DFT results

## Al (space group Fm-3m)
r2SCAN results
cell volume per atom: 16 Å³/atom
experiment: volume = 16.41 Å³/atom (diffraction)

## rhombohedral ordered ZnS₀.₅Se₀.₅ (space group R3m)
PET-OMat-S (machine-learned potential) results
cell volume per atom: 22 Å³/atom

## orthorhombic ordered Mg₀.₅Zn₀.₅O (space group Pmn2₁), (001) biaxial strain, ε = +2%
rigid-ion Morse (force field) results
cell volume per atom: 12 Å³/atom

## antiperovskite La3InN (space group Pm-3m)
PBE results
cell volume per atom: 27 Å³/atom
experiment: volume = 26.96 Å³/atom (diffraction)